Mg$_3$ReH$_7$ in P6$_3$/mmc
functional: PBEsol
density: 4.203 g/cm³
mean distance to the nearest neighbour: 1.832 Å
lattice constant a: 4.786 Å
lattice constant c: 10.60 Å
mean distance from the Mg site to its first shell of neighbours: 2.269 Å
observed: a = 4.862, c = 10.594 Å (X-ray powder diffraction)